Compound; Symmetry; Case; Theory; Remark; Result; lab value
ZrTaIr2Si2; P2_1/m, #11; Sc_Ta center, 1 in 4; GGA-PBEsol; -; substitution energy E_sub -0.90 eV; -
LaZnRhGe2; I-4m2, #119; (100) facet, 4.2 Å film; BEEF-vdW; -; calculated bandgap energy 0.00 eV; -
GeI2; P6_3mc, #186; -; DFT-LDA; -; average volume per atom 33.1 A^3/atom; GeI2 (P-6m2): volume = 32.94 Å³/atom (diffraction)
InGa2As3; C222_1, #20; -; BEEF-vdW; doubtful: it includes the strain energy of another functional's geometry; heat of formation -0.28 eV atom⁻¹; -